Simulation summary

Task: estimate the r2SCAN+U result for Lu5Cr3O12 [P2_1/c].
Answer: formation energy -3.34 eV/atom

Q: What does r2SCAN+rVV10 give for Cs2HgCl2 [P4/nmm]?
A: The volume is 40.5 Å³/atom.

Task: estimate the r2SCAN+U result for Rb4TiRuO6 [Amm2].
Answer: magnetisation 0.00 T and lead of parallel spins over the best other order -14 meV per magnetic atom

Task: estimate the r2SCAN+rVV10 result for TlBiO2 [P-4].
Answer: magnetic moment 0.00 μB/atom

Task: estimate the r2SCAN+U result for BaFe(CO3)2 [C2/m].
Answer: largest atomic moment 3.49 μB, magnetisation 0.00 T and lead of parallel spins over the best other order -11 meV per magnetic atom

Q: What does DFT (r2SCAN) give for WMn8Ni [P4/m]?
A: The largest atomic moment is 3.75 μB, the magnetisation is 0.24 T, the size of the spin polarisation at Fermi level is 47 % and the lead of parallel spins over the best other order is -83.3 meV per magnetic atom.

Task: estimate the GW (G0W0@HSE06) result for Ba8Bi4H2O [I4/mmm].
Answer: calculated band gap 1.45 eV

Task: estimate the hybrid DFT (HSE06) result for KNaZnGe [Pmmn].
Answer: calculated least direct gap 0.41 eV

Task: estimate the r2SCAN+rVV10 result for Sr2BiH [P4/mmm].
Answer: density 5.17 g/cm³, energy above competing phases 111 meV/atom and cohesive energy 3.09 eV/atom

Q: What does DFT (r2SCAN) give for Sr2Ag(BO3)2 [C2/m]?
A: The magnetic moment is 0.00 μB/atom.

Q: What does DFT (r2SCAN) give for K2LiAlH6 [Fm-3m]?
A: The formation energy is -0.36 eV/atom.

Task: estimate the r2SCAN+rVV10 result for ZnSb2O6 [P-31m].
Answer: volume 11.5 Å³/atom
Measurements on ZnSb2O6 (P42/mnm) find a volume of 11.19 Å³/atom (diffraction).